Calculated properties

Q: What does PET-OMat-S+D3(BJ) (machine-learned potential) give for WMoS3Se in P3m1 (-1.6% biaxial strain in the (0001) plane)?
A: The V/N is 18 Å³/atom.

Q: What does PET-OMat-S (machine-learned potential) give for trigonal FeNi$_{5}$ in P$\bar{3}$m1?
A: The V/N is 11 Å³/atom.

Q: What does MACE-MPA-0 (machine-learned potential) give for triclinic WMo$_{3}$N$_{4}$ in P$\bar{1}$?
A: The V/N is 10 Å³/atom.

Task: estimate the MACE-MPA-0+D3(BJ) (machine-learned potential) result for monoclinic K$_{3}$GaSe$_{3}$ in P2$_{1}$/c.
Answer: V/N 30 Å³/atom

Task: estimate the PBE+D3(BJ) result for rhombohedral Bi$_{2}$Sb$_{2}$Se$_{3}$Te$_{3}$ in R3m (-3% biaxial strain parallel to (0001)).
Answer: V/N 29 Å³/atom

In experiments on Pb (P63/mmc), the volume is 29.31 Å³/atom (diffraction).
Q: What does DFT (PBEsol) give for hcp Pb in P6$_{3}$/mmc?
A: The V/N is 30 Å³/atom.

As measured, unstrained ZrCl4 (P2/c) has a volume of 27.82 Å³/atom (diffraction).
Q: What does PBE+D3(BJ) give for monoclinic ZrCl$_{4}$ in P2/c (-2% [100] uniaxial strain)?
A: The V/N is 27 Å³/atom.

Experimentally, unstrained SrCoO3 (Pm-3m) has a volume of 11.23 Å³/atom (diffraction).
Task: estimate the PET-OMat-S (machine-learned potential) result for perovskite SrCoO$_{3}$ (+1% biaxial strain parallel to (001)).
Answer: V/N 12 Å³/atom

Q: What does PET-OMAD-S (machine-learned potential) give for W3Ag in P2/m (+2% biaxial strain in the (010) plane)?
A: The V/N is 16 Å³/atom.

Q: What does DFT (r2SCAN) give for orthorhombic Mg$_{2}$Co$_{3}$Ni$_{3}$C$_{2}$ in Pmmm?
A: The V/N is 11 Å³/atom.

As measured, PbZrO3 (Pbam) has a volume of 14.25 Å³/atom (300 K, diffraction).
Task: estimate the DFT (PBE) result for tetragonal PbZrO$_{3}$ in I4/m.
Answer: V/N 18 Å³/atom

Experimentally, WO3 (P4/ncc) has a volume of 13.74 Å³/atom (diffraction).
Q: What does PET-OMAD-S (machine-learned potential) give for tetragonal WO$_{3}$ in P4/ncc?
A: The V/N is 14 Å³/atom.

When NbAs (I41md) is measured, the volume is 17.39 Å³/atom (diffraction).
Task: estimate the DFT (PBEsol) result for hexagonal NbAs in P$\bar{6}$m2.
Answer: V/N 17 Å³/atom

Q: What does PET-OMAD-S (machine-learned potential) give for tetragonal Mg$_{2}$HgZnS$_{4}$ in P4mm (remark: doubtful: it relaxed to a cell whose proportions differ from the given one's by over 8%)?
A: The V/N is 18 Å³/atom.

Measurements on unstrained SiO2 (P6222) find a volume of 13.23 Å³/atom (diffraction).
Task: estimate the DFT (PBE) result for beta-quartz SiO$_{2}$ (+2% [11$\bar{2}$0] uniaxial strain).
Answer: V/N 14 Å³/atom

Task: estimate the DFT (PBE) result for Ag5CuSn2 in Pmm2 (+0.5% uniaxial strain along [010]).
Answer: V/N 19 Å³/atom

Task: estimate the DFT (LDA) result for rhombohedral AsSb$_{3}$Se$_{2}$Te$_{4}$ in R3m.
Answer: V/N 28 Å³/atom

Task: estimate the MACE-MPA-0 (machine-learned potential) result for orthorhombic TaZrSi$_{2}$ in Pmc2$_{1}$.
Answer: V/N 16 Å³/atom

Task: estimate the MACE-MPA-0 (machine-learned potential) result for Ge3C in R3m.
Answer: V/N 17 Å³/atom

Task: estimate the rigid-ion Morse (force field) result for tetragonal Ba$_{2}$ZrTiO$_{6}$ in P4/mmm.
Answer: V/N 14 Å³/atom

Q: What does DFT (PBEsol) give for NiCo2S4 in Fd-3m (+1.5% biaxial strain in the (001) plane)?
A: The V/N is 14 Å³/atom.

Experiment gives TaC (Fm-3m) a volume of 11.04 Å³/atom (diffraction).
Q: What does MACE-MPA-0 (machine-learned potential) give for rhombohedral TaC in R$\bar{3}$m?
A: The V/N is 14 Å³/atom.

Experimentally, Y (P63/mmc) has a volume of 33.18 Å³/atom (diffraction).
Task: estimate the r2SCAN+rVV10 result for hcp Y.
Answer: V/N 33 Å³/atom

Task: estimate the DFT (PBE) result for monoclinic ErTbTi$_{2}$Fe$_{22}$ in Cm.
Answer: V/N 13 Å³/atom